DFT results

A Mg_Ti (q = 0) center in normal spinel Mg2TiO4 (supercell of 28 atoms) was studied in HSEsol, where its theoretical widest DOS gap near the Fermi level EF equals 4.104 eV, its theoretical electronic gap between occupied and empty levels equals 0.981 eV, its net magnetic moment of the simulation cell (spin only) equals 2 μ_B and its highest spin moment of any atom equals 0.419 μ_B.
Within r2SCANh, an O_i (q = 0) center in NaCl-type BaS (supercell of 32 atoms) is found to have a theoretical widest DOS gap near the Fermi level EF of 3.201 eV and a theoretical electronic gap between occupied and empty levels of 3.201 eV. Measurements on undoped BaS (Fm-3m) find a band gap of 3.81 eV (an indirect gap, at an unstated temperature).
Within r2SCAN, NaLiAl2O4 (C2/m) is found to have a theoretical widest DOS gap near the Fermi level EF of 6.531 eV and a theoretical electronic gap between occupied and empty levels of 6.531 eV.
SnS2 (Fd-3m, #227) was studied in PBE0@PBE, where its theoretical widest DOS gap near the Fermi level EF equals 2.655 eV and its theoretical electronic gap between occupied and empty levels equals 2.655 eV. In the lab, SnS2 (P-3m1) shows a band gap of 2.28 eV (single crystal, XPS and inverse photoemission).
Within SCAN, a Ga_Mg center in chalcopyrite MgGeP2 (1 in every 8 substituted) is found to have a theoretical widest DOS gap near the Fermi level EF of 1.265 eV and a theoretical electronic gap between occupied and empty levels of 0.000 eV. Experiment gives undoped MgGeP2 (sphalerite, F-43m) a band gap of 2.0 eV.
Within HSE06@PBE, a Cd_Zn (q = 0) center (site 3 of 4) in ordered Cd0.2Zn0.8Te (Cm, #8) (supercell of 30 atoms) is found to have a theoretical widest DOS gap near the Fermi level EF of 1.811 eV and a theoretical electronic gap between occupied and empty levels of 1.811 eV.
Within HSE06, a V_Al (q = 0) center (site 2 of 4) in ordered AlP0.75As0.25 (Cm, #8) (supercell of 32 atoms) is found to have a theoretical widest DOS gap near the Fermi level EF of 1.291 eV, a theoretical electronic gap between occupied and empty levels of 0.439 eV, a net magnetic moment of the simulation cell (spin only) of 3 μ_B and a highest spin moment of any atom of 0.268 μ_B.
Within r2SCAN, Ge6Si (P1) is found to have a theoretical widest DOS gap near the Fermi level EF of 0.584 eV and a theoretical electronic gap between occupied and empty levels of 0.584 eV.
Sr substituting for Cs in vacancy-ordered double perovskite Cs2SnCl6 (Fm-3m) (1 in 8) was studied in RPBE, where its theoretical widest DOS gap near the Fermi level EF equals 2.728 eV and its theoretical electronic gap between occupied and empty levels equals 0.000 eV. In the lab, undoped Cs2SnCl6 (Fm-3m) shows an optical gap of 4.89 eV (powder, diffuse reflectance).
Within B3LYP, an Ag_Si center (site 2 of 4) in SiO2 (C2, #5) (x_Ag = 25%) is found to have a theoretical widest DOS gap near the Fermi level EF of 3.502 eV, a theoretical electronic gap between occupied and empty levels of 1.584 eV, a net magnetic moment of the simulation cell (spin only) of 1 μ_B and a highest spin moment of any atom of 0.394 μ_B. When undoped SiO2 (phase not stated) is measured, the band gap is 9.0 eV (indirect).
ordered Mg0.4Zn0.6O (R3m, #160) was studied in PBE0@PBE, where its theoretical widest DOS gap near the Fermi level EF equals 3.786 eV and its theoretical electronic gap between occupied and empty levels equals 3.786 eV. When Mg0.4Zn0.6O (alloy, wurtzite, P63mc) is measured, the optical gap is 4.35 eV (film, 298 K, approximate, excitonic absorption edge, barrier layers, optical transmittance).
Within PBE, Zn substituting for Al in Ag2GaAlO4 (P-3m1) (1 in 4) is found to have a theoretical widest DOS gap near the Fermi level EF of 0.841 eV and a theoretical electronic gap between occupied and empty levels of 0.000 eV.